DFT results

## AlV₂O₄ (Imma, no. 74), substitutional Mn on the vanadium site (Mn_V) (6-fold site), on 1 of 8 sublattice sites
HSE06 results
net spin moment of the cell: 22 μB
largest spin moment on one atom: 4.521 μB

## fluorite CdF2 (Fm-3m)
PBE results
volume: 13.7 Å³ per atom
lab value: volume = 13.03 Å³/atom (diffraction)

## B1 lithium bromide, (001)-oriented surface, 16.5 Å thick film
WC results
remark: doubtful: it includes the strain energy of another functional's geometry
surface energy: 0.15 J/m²

## NaSi₂N₃ (Cm, no. 8), neutral N vacancy (VN) (5-fold site), supercell of 36 atoms
PBE0 results
calculated gap between filled and empty levels: 2.426 eV
net spin moment of the cell: 1 μB
largest spin moment on one atom: 0.186 μB

## Ni3S2 (R32), (0001) surface, 7.0 Å film
PBE results
surface energy: 1.40 J/m²

## NiPdSi₂ (Pmc2₁, no. 26), (010)-oriented surface, 11.7 Å thick film
PBEsol results
work function: 4.36 eV

## LiAlO2 (P3m1), Pb substituting for Al, 1 in 9
WC results
calculated widest gap near the Fermi level: 3.286 eV
calculated gap between filled and empty levels: 0.000 eV

## Al₄PAs₃ (Amm2, no. 38), substitutional Sn on the As site (SnAs) (site 2 of 2), on 1 of 12 sublattice sites
SevenNet-0 (machine-learned potential) results
substitution energy: 1.61 eV